r2SCAN predicts that UO3 (C2/m) has a volume of 16.6 Å³ per atom. Experiment gives UO3 (Pm-3m) a volume of 17.82 Å³/atom (diffraction). r²SCAN+U gives TcMn2O4 (Imma, no. 74) a volume of 12.0 Å³ per atom. r²SCAN+rVV10 gives CsAl2F7 (P6/m) a volume of 14.3 Å³ per atom. r2SCAN predicts that Sn2AlPO6 (P-31c, no. 163) has a volume of 14.2 Å³ per atom.